Formula & Space group & System & Theory & Remark & Result & observed \\
\hline
orthorhombic Ti₃WO₈ & Immm & +1.2% biaxial strain parallel to (001) & r²SCAN & - & volume 10.9 Å³ per atom & - \\
H4MnSb3NS6 & R3 & - & HSE & - & calculated band gap 2.30 eV & - \\
triclinic Ru₂P₂SeS & P1̄ & P1̄-type order, 64% pairs of dissimilar atoms & GGA-PBEsol & - & formation energy -0.60 eV per atom & - \\
wurtzite indium antimonide & - & - & SCAN & - & volume 34.3 Å³ per atom & InSb (F-43m): volume = 34.12 Å³/atom (diffraction) \\
tetragonal ZnBeGe₂As₄ & I4̄2m & - & WC & - & formation energy -0.14 eV per atom & - \\
tetragonal In₄Au₄PdNi₃Pt₄ & I4mm & - & DFT-LDA & - & density of states within about 0.4 eV of the Fermi level 0.417 states/eV per atom & - \\
tetragonal CoZrHfSi₂ & I4̄m2 & - & GGA-PBEsol & without LO-TO splitting & highest zone-center phonon frequency 512 cm⁻¹ & - \\
rhombohedral Ru₃Te₄ & R3̄m & fixed Pt₃Te₄ cell & r²SCAN+rVV10 & - & mean distance to the nearest neighbour 2.626 Å; mean distance from the Ru site to its 6 nearest neighbours 2.617 Å & - \\